{"compound": "Cs2Pd2PtSe4", "space_group": "Fmmm", "method": "r2SCAN", "calculated energy band gap [eV]": 1.24}
{"compound": "(010)-oriented orthorhombic In3P2Sb surface", "space_group": "Imm2, no. 44", "system": "12.9 Å film", "method": "HSE06", "calculated energy band gap [eV]": 1.15}
{"compound": "VSSe", "space_group": "P3m1", "method": "RPBE", "calculated energy band gap [eV]": 0.00}
{"compound": "InSbSe3", "space_group": "R3m", "method": "PBE+D3(BJ)", "calculated energy band gap [eV]": 0.36, "experiment": "InSbSe3 (Pnma): band gap 0.92 eV (optical measurement)"}
{"compound": "3R-MoSe2", "space_group": "R3m", "system": "sheet, 1 layer", "method": "PBE+D3(BJ)", "calculated energy band gap [eV]": 1.56, "experiment": "MoSe2 (R3m): optical gap 1.54 eV (nanostructure, 1 layer, photoluminescence)"}
{"compound": "Ni3PtGeSi3", "space_group": "Pm", "method": "WC", "calculated energy band gap [eV]": 0.00}
{"compound": "monoclinic ordered In0.5Ga0.5Sb0.5As0.5", "space_group": "Pm, no. 6", "method": "TPSS", "calculated energy band gap [eV]": 0.00}
{"compound": "WGeSi", "system": "(110) thin film, about 12 Å thick", "method": "PBE", "calculated energy band gap [eV]": 0.00}
{"compound": "(111)-oriented fluorite-type SrF2 surface", "system": "13.3 Å film", "method": "HSEsol", "calculated energy band gap [eV]": 8.32}
{"compound": "TiSi", "system": "(010) thin film, about 8 Å thick", "method": "WC", "calculated energy band gap [eV]": 0.00}
{"compound": "AlCl3", "system": "2D sheet", "method": "PW91", "calculated energy band gap [eV]": 5.35}
{"compound": "orthorhombic BaSrBi", "space_group": "Imm2, no. 44", "method": "PBE+D3", "calculated energy band gap [eV]": 0.00}
{"compound": "trigonal PtS2", "space_group": "P-3m1, no. 164", "method": "r²SCAN+rVV10", "remark": "doubtful: so small a gap may close between the k-points", "calculated energy band gap [eV]": 0.06, "experiment": "band gap 0.95 eV"}
{"compound": "Mg8SiGe3", "space_group": "Pm-3m", "method": "PBE0", "calculated energy band gap [eV]": 1.16}
{"compound": "trigonal BaNa2S2", "space_group": "P-3m1, no. 164", "method": "PBE", "calculated energy band gap [eV]": 3.03}
{"compound": "Zr2Si", "space_group": "I4/mcm", "system": "(101) surface, 4.1 Å film", "method": "RPBE", "calculated energy band gap [eV]": 0.00, "experiment": "bulk Zr2Si (tetragonal, I4/mcm): band gap 0 eV (metallic, no gap)"}
{"compound": "(11-20)-oriented rhombohedral Cd2PI surface", "space_group": "R3m, no. 160", "system": "8.7 Å film", "method": "PBE", "calculated energy band gap [eV]": 1.44}
{"compound": "ZrSn2Se6", "system": "2D sheet", "method": "HSE03", "calculated energy band gap [eV]": 0.85}
{"compound": "trigonal ordered Mg0.25Zn0.75O", "space_group": "P3m1, no. 156", "method": "HSE06@PBE", "calculated energy band gap [eV]": 2.99, "experiment": "Mg0.25Zn0.75O (alloy, wurtzite, P63mc): band gap 3.8 eV (film, 300 K, optical absorption)"}
{"compound": "monoclinic Mn2V2O7", "space_group": "C2/m, no. 12", "method": "HSE06", "remark": "doubtful: the result may owe much to the strain of another method's geometry", "calculated energy band gap [eV]": 0.60, "experiment": "band gap 1.75 eV (beta, monoclinic thortveitite-like, powder, UV-vis diffuse reflectance)"}
{"compound": "(001)-oriented monoclinic YNbO4 surface", "space_group": "P2/c, no. 13", "system": "5.3 Å film", "method": "PBE", "calculated energy band gap [eV]": 4.02, "experiment": "YNbO4 (C2/c): optical gap 4.4 eV (at an unstated temperature, from Tauc plots of transmittance, on a single crystal)"}
{"compound": "(100)-oriented tetragonal In2GaP3 surface", "space_group": "I-4m2, no. 119", "system": "4.1 Å film", "method": "HSE06@PBE", "calculated energy band gap [eV]": 2.24}
{"compound": "(11-20)-oriented ferroelectric LiTaO3 surface", "system": "10.3 Å film", "method": "HSE06@PBE", "calculated energy band gap [eV]": 5.31, "experiment": "bulk LiTaO3 (R3c): band gap 4.7 eV"}
{"compound": "ScInGa2Al2N6", "space_group": "Cm", "method": "LDA", "calculated energy band gap [eV]": 2.04}